compound  symmetry  case  theory  result  experiment
Mo3Au2  I4/mmm  -  HSE06 hybrid DFT  bulk modulus B_0 191 GPa  -
Bi4Sb2Se3  P-3m1  -  HSE06+D3  calculated direct band gap 0.873 eV  -
Ba2CaSbBr2Cl  P4/mmm  -  HSE06 hybrid DFT  Debye characteristic temperature from elastic data 196.8 K  -
PtAg  P-6m2  -  HSE06 hybrid DFT  E_form -0.07 eV per atom  -
Be4SO3  Cm  -  TASK  effective mass of electrons 0.53 mₑ  -
chalcopyrite CuGaS2  I-42d  -1.5% biaxial strain in the (001) plane  MS-PBEl  V/N 18.7 Å3/atom  unstrained CuGaS2 (I-42d): volume = 18.72 Å³/atom (diffraction)
SrPb2Bi  P4/mmm  -  PET-MAD-S 1.6 (machine-learned potential)  V/N 31.9 Å3/atom  -
Sn2OFBr  Cmme  sheared by +3.6% between the [010] and [001] axes  r2SCAN+D3(BJ)-ATM  elastic strain energy -0.475 meV atom⁻¹; shear stress τ 0.301 GPa  -